[GGA-PBEsol] Ge5Si [I-4m2], (001) plane strained biaxially by +1.6%: mean atomic volume = 22.7 Å3/atom
[MACE-MPA-0 (machine-learned potential)] zinc-blende AlN, uniaxially strained by -1.5% along [111]: elastic strain energy = 3.013 meV per atom, uniaxial stress (+ tensile, − compressive) = -6.055 GPa
[B1WC] N [Immm]: calculated smallest direct gap = 9.399 eV; vs measured: N2 (Pa-3): optical gap 8.5 eV (film, 6 K, VUV absorption)
[HSE06] Pt5Cd [P4/mmm]: mean atomic volume = 15.7 Å3/atom